crystal	space group	functional	remark	result	experiment
K2MoO2S2	No. 15	r2SCAN+rVV10	-	volume 22.4 Å³ per atom	-
rock-salt ZnO	Fm-3m	r²SCAN	-	density-of-states mass of the electrons 0.22 mₑ; electron mass in the lightest direction 0.22 mₑ; electron mass in the heaviest direction 0.22 mₑ; electrons' distance to the next band at their edge 5.00 eV; density-of-states mass of the holes 9.06 mₑ; hole mass in the lightest direction 0.95 mₑ	ZnO (P63mc): hole mass 0.59 m_e (overall value); ZnO (phase not stated): electron mass 0.24 m_e (single crystal, bare mass, magnetic field perpendicular to c, cyclotron resonance)
ScBe2Ge2	No. 164	r²SCAN	-	volume 15.8 Å³ per atom	-
Na3As7	R3m	r2SCAN+rVV10	-	density 4.09 g/cm³; energy above competing phases 52 meV/atom; cohesive energy 2.77 eV/atom	-
RbBr3	No. 14	r2SCAN+rVV10	-	magnetic moment 0.00 μB per atom	-
UTiV2O10	C2/c	r²SCAN	-	volume 12.3 Å³ per atom	-
RbSO4F	No. 2	HSE06	-	calculated least direct gap 5.20 eV	-
cotunnite-type PbBr2	Pnma	HSE06	-	calculated band gap 3.55 eV	optical gap 3.93 eV (8 K, two-photon excitation spectroscopy)
KICl2	Pnnm	r2SCAN+rVV10	-	volume 34.7 Å³ per atom	KICl2 (P21/c): volume 33.47 Å³/atom (diffraction)
CsHoZnTe3	No. 63	r²SCAN	4f moments left out	magnetic moment 0.00 μB per atom	-
NaAgAs2Te4	No. 166	r2SCAN, of the electrons alone, at long wavelengths	-	birefringence 2.122; refractive index 5.060	-
CrSeCl	F-43m	r2SCAN+rVV10	-	largest atomic moment 2.95 μB; magnetisation 0.00 T; lead of parallel spins over the best other order -9 meV per magnetic atom	-